With GGA-PBEsol, we obtain for rock-salt RbF (space group Fm-3m) an arithmetic mean of the Voigt and Reuss shear moduli of 14.45 GPa, a Hill Young's modulus E$_{H}$ of 37.17 GPa, a c$_{11}$ of 59.73 GPa, a c$_{12}$ of 13.64 GPa, a c$_{44}$ of 10.47 GPa and a highest Γ-point phonon frequency of the simulation cell of 169.5 cm⁻¹. Measurements on it find a shear modulus of 13 GPa (rocksalt), a Young's modulus of 33.35 GPa (NaCl structure, polycrystal, 298 K, Voigt-Reuss-Hill average of single-crystal constants, from single-crystal elastic constants), a C11 of 55.25 GPa (NaCl structure, single crystal, 298 K, adiabatic, ultrasonic), a C12 of 12.5 GPa (rock salt, single crystal) and a C44 of 9.1 GPa (rock salt, single crystal). Calculations on Ta2VN3 (space group P-6m2) with PET-OMAD-S (machine-learned potential) yield an arithmetic mean of the Voigt and Reuss shear moduli of 211.8 GPa, a Hill Young's modulus E$_{H}$ of 519.0 GPa, a c$_{11}$ of 578.5 GPa, a c$_{12}$ of 168.1 GPa, a c$_{13}$ of 153.1 GPa and a c$_{33}$ of 743.1 GPa. With GGA-PBEsol, we obtain for zinc-blende ZnTe (uniaxial strain ε = +3% along [111]) an arithmetic mean of the Voigt and Reuss shear moduli of 23.89 GPa, a Hill Young's modulus E$_{H}$ of 61.35 GPa, an E$_{strain}$ of 5.247 meV per atom, a polycrystalline Poisson's ratio ν (Hill average) of 0.284 and a longitudinal wave speed c$_{L}$ in a polycrystal of 3.747 km s⁻¹. In experiments on unstrained ZnTe (F-43m), the shear modulus is 23.5 GPa, the Young's modulus is 61.1 GPa, the Poisson's ratio is 0.3 and the longitudinal speed of sound is 3.8 km/s (298 K). Calculations on D022 Al$_{3}$Ti with PET-OMat-S (machine-learned potential) yield an arithmetic mean of the Voigt and Reuss shear moduli of 81.09 GPa, a Hill Young's modulus E$_{H}$ of 191.6 GPa, a c$_{11}$ of 181.2 GPa, a c$_{12}$ of 79.48 GPa, a c$_{13}$ of 41.85 GPa and a c$_{33}$ of 213.7 GPa. Experimentally, Al3Ti (I4/mmm) has a shear modulus of 93 GPa (tI8, polycrystal, average of single-crystal constants), a Young's modulus of 215 GPa, a C11 of 217.7 GPa (tetragonal, single crystal), a C12 of 57.7 GPa (tetragonal, single crystal), a C13 of 45.5 GPa (tetragonal, single crystal) and a C33 of 217.5 GPa (tetragonal, single crystal). With GGA-PBEsol, we obtain for cubic K$_{4}$H$_{3}$Br (space group Pm-3m) an arithmetic mean of the Voigt and Reuss shear moduli of 9.59 GPa, a Hill Young's modulus E$_{H}$ of 23.73 GPa, a highest Γ-point phonon frequency of the simulation cell of 492.1 cm⁻¹, an enthalpy of mixing ΔH$_{mix}$ from the Fm-3m end members KBr and KH of 67.02 meV per atom, a polycrystalline Poisson's ratio ν (Hill average) of 0.237 and a longitudinal wave speed c$_{L}$ in a polycrystal of 3.949 km s⁻¹. Calculations on rutile SnO$_{2}$ with PET-OMAD-S (machine-learned potential) yield an arithmetic mean of the Voigt and Reuss shear moduli of 61.73 GPa, a Hill Young's modulus E$_{H}$ of 166.4 GPa, a c$_{11}$ of 194.2 GPa, a c$_{12}$ of 178.4 GPa, a c$_{13}$ of 136.5 GPa and a c$_{33}$ of 387.4 GPa. When it is measured, the shear modulus is 101.7 GPa, the Young's modulus is 263 GPa (298 K), the C11 is 261.7 GPa (single crystal), the C12 is 177.2 GPa (cassiterite (rutile structure), 298 K), the C13 is 155.5 GPa (single crystal) and the C33 is 449.6 GPa (single crystal). With PET-OMAD-S (machine-learned potential), we obtain for cubic Tl$_{3}$Lu (space group Pm-3m) an arithmetic mean of the Voigt and Reuss shear moduli of 9.31 GPa, a Hill Young's modulus E$_{H}$ of 26.12 GPa, a c$_{11}$ of 49.46 GPa, a c$_{12}$ of 43.04 GPa, a c$_{44}$ of 18.29 GPa and a polycrystalline Poisson's ratio ν (Hill average) of 0.404. Calculations on Al2PSb (space group R3m) with GGA-PBEsol yield an arithmetic mean of the Voigt and Reuss shear moduli of 34.69 GPa, a Hill Young's modulus E$_{H}$ of 88.50 GPa, a c$_{11}$ of 116.7 GPa, a c$_{12}$ of 40.71 GPa and a c$_{13}$ of 36.16 GPa. Calculations on thortveitite (Sc$_{2}$Si$_{2}$O$_{7}$) (space group C2/m) with GGA-PBEsol yield an arithmetic mean of the Voigt and Reuss shear moduli of 72.50 GPa, a Hill Young's modulus E$_{H}$ of 190.0 GPa, a polycrystalline Poisson's ratio ν (Hill average) of 0.311, a longitudinal wave speed c$_{L}$ in a polycrystal of 8.829 km s⁻¹, a transverse sound velocity v$_{t}$ of the polycrystalline aggregate of 4.626 km s⁻¹ and a θ$_{D}$^el of 682.5 K. Measurements on it find a Young's modulus of 229 GPa (beta (type C), ceramic, 300 K, nanoindentation). With PET-OMAD-S (machine-learned potential), we obtain for orthorhombic Al$_{2}$BP$_{3}$ (space group Imm2) an arithmetic mean of the Voigt and Reuss shear moduli of 56.83 GPa, a Hill Young's modulus E$_{H}$ of 143.4 GPa, a highest Γ-point phonon frequency of the simulation cell of 674.0 cm⁻¹, an enthalpy of mixing ΔH$_{mix}$ from the F-43m end members BP and AlP of 151.5 meV per atom, a polycrystalline Poisson's ratio ν (Hill average) of 0.261 and a H$_{V}$ (empirical estimate) of 8.582 GPa. Calculations on δ′-Al$_{3}$Li (space group Pm-3m) with PET-OMAD-S (machine-learned potential) yield an arithmetic mean of the Voigt and Reuss shear moduli of 41.89 GPa, a Hill Young's modulus E$_{H}$ of 101.8 GPa, a c$_{11}$ of 113.9 GPa, a c$_{12}$ of 32.53 GPa, a c$_{44}$ of 42.73 GPa and a polycrystalline Poisson's ratio ν (Hill average) of 0.215. Calculations on half-Heusler SnNiTi with PET-OMAD-S (machine-learned potential) yield an arithmetic mean of the Voigt and Reuss shear moduli of 68.73 GPa, a Hill Young's modulus E$_{H}$ of 174.3 GPa, a c$_{11}$ of 229.2 GPa, a c$_{12}$ of 73.01 GPa, a c$_{44}$ of 63.09 GPa and a highest Γ-point phonon frequency of the simulation cell of 263.0 cm⁻¹. In experiments on it, the shear modulus is 67.5 GPa (half-Heusler, isotropic polycrystal, printed as c44, RUS) and the Young's modulus is 171.6 GPa (half-Heusler, polycrystal, hot-pressed, RUS).